Compound  Space group  System  Theory  Calculated band gap [eV]  experimental value
tetragonal SnMg2SiN4  I-4  (100)-oriented surface, 11.8-Å-thick slab  HSE06  0.58  -
M'-TaYO4  -  -  HSE06  5.60  optical gap = 5.1 eV (at an unstated temperature, from absorption and luminescence, on a powder)
orthorhombic Al3InP2Sb2  Pmm2  -  HSE06  1.06  -
Ru  -  slab cut parallel to the (0001) plane, about 9 Å thick, with molybdenum in place of the outermost ruthenium  PBE  0.00  -